Simulation summary

crystal & symmetry & system & functional & remark & result & measured \\
\hline
LiPN$_{2}$ & I$\bar{4}$2d & temperature: 300 & Boltzmann equation in PET-MAD, on a structure that the potential relaxed and DFT didn't & - & coherence (tunnelling) conductivity normalised to total κ$_{L}$ at 300 K (BTE, MLIP force constants) 1.00 %; fractional four-phonon scattering rate Γ$_{4}$/Γ$_{tot}$ of heat-carrying phonons at 300 K from the Boltzmann transport equation (BTE) using an ML interatomic potential 4.8 %; mean free path above which phonons carry half of the heat at 300 K (Boltzmann transport, machine-learned potential) 62.4 nm; MLIP lattice thermal conductivity in the a direction at 300 K from the phonon BTE 38.61 W/(m·K); lattice contribution to the thermal conductivity along b at 300 K (Boltzmann transport, ML interatomic potential) 38.61 W/(m·K); MLIP-based BTE lattice thermal conductivity along c at 300 K 42.37 W/(m·K) & - \\
MgMoTeO$_{6}$ & P2$_{1}$2$_{1}$2 & temperature: 300 & Boltzmann equation in PET-MAD, on a structure that the potential relaxed and DFT didn't & - & average phonon thermal conductivity at 300 K from Boltzmann transport with an ML potential 2.67 W/(m·K); lattice thermal conductivity along the most conductive direction at 300 K from the Boltzmann transport equation with a machine-learned potential 3.81 W/(m·K); LTC in the most thermally resistive direction at 300 K from the phonon Boltzmann equation with MLIP force constants 1.01 W/(m·K); max/min LTC anisotropy at 300 K (MLIP-BTE) 3.79; isotopically pure mean κ$_{L}$ at 300 K (MLIP, BTE) 2.69 W/(m·K); mean relative phonon linewidth at 300 K (BTE, machine-learning potential) 2.80 % & - \\
MnCuAl$_{2}$ & P4/mmm & - & r²SCAN, for the best-conducting or the mean polarisation & above a zero of ε1 at 1.76 eV that is too damped to count & E$_{pl}$ of the lowest plasmon mode (best-conducting or average polarization) 17.63 eV & - \\
Ni$_{4}$InSb & P$\bar{6}$m2 & - & r²SCAN+rVV10 & - & mass density 9.71 g/cm³; energy relative to the most stable decomposition products 95 meV/atom; cohesive energy E$_{c}$ 4.26 eV atom⁻¹; total density of states (TDOS) at E$_{F}$ 0.62 per eV per atom & - \\
ordered Hg$_{0.5}$Cd$_{0.5}$Te$_{0.5}$S$_{0.5}$ & I2$_{1}$2$_{1}$2$_{1}$ & - & r²SCAN+rVV10 with the gap of HSE06, with independent particles & - & highest principal refractive index n$_{max}$ (1550 nm) 3.12 & - \\
CaNiIn$_{2}$(041) surface & Cmcm & NSP calculation & DFT (r2SCAN) & - & work function Φ 3.5 eV & - \\
Mg$_{3}$CrN$_{4}$ & Pmn2$_{1}$ & - & DFT (r2SCAN) & - & r2SCAN high-frequency relative permittivity 5.43 & - \\
NbW$_{5}$ & Cmmm & - & rev-vdW-DF2 & - & mass density 17.32 g/cm³; energy relative to the most stable decomposition products -1 meV/atom; total density of states (TDOS) at E$_{F}$ 0.40 per eV per atom & - \\
Sr$_{3}$BiO & Pm$\bar{3}$m & - & r²SCAN+rVV10 & - & mass density 6.00 g/cm³; energy relative to the most stable decomposition products 132 meV/atom; cohesive energy E$_{c}$ 3.94 eV atom⁻¹; total density of states (TDOS) at E$_{F}$ 0.51 per eV per atom & - \\
Cu2ZnGeTe2S2 & P1 & temperature: 300 & DFT (r2SCAN) & - & c-axis phonon thermal conductivity κ$_{ph}$ at T = 300 K (Boltzmann transport equation, r²SCAN meta-GGA) 6.14 W/(m·K) & - \\
ordered BaHf$_{0.125}$Ti$_{0.875}$O$_{3}$ & I4mm & - & hybrid DFT (HSE06) & - & volume 13 A^3/atom & - \\
Zn4Si2O7(OH)2·H2O & Imm2 & - & r²SCAN+rVV10 & - & enthalpy of formation -1.9 eV atom⁻¹ & formation enthalpy = -3865 kJ/mol for Zn4Si2H4O10 (298.15 K, melt solution calorimetry) \\
TiNiIr$_{2}$ & P4/mmm & - & the Boltzmann equation for a metal (r²SCAN, scaled by Ziman's formula, with PBEsol's spin-orbit correction) & - & phonon-limited resistivity at 77 K from the Ziman formula (r2SCAN, including any spin-orbit correction) 1.80 uOhm cm & - \\
Ca$_{3}$RhGa$_{3}$ & C2/m & - & isotropic Eliashberg theory in r²SCAN & - & isotropic Eliashberg T$_{c}$ (r2SCAN, SOC-corrected where applicable) 0.6 K & - \\
raspite (PbWO4) & P21/c & - & a fit to the RPA's screening (on r²SCAN's bands) & - & inverse screening length μ 1.32 Å⁻¹ & - \\
ordered MgTe$_{0.8}$S$_{0.2}$ & I$\bar{4}$m2 & - & HSEsol & - & total magnetic moment per atom 0.0 μ_B/atom & - \\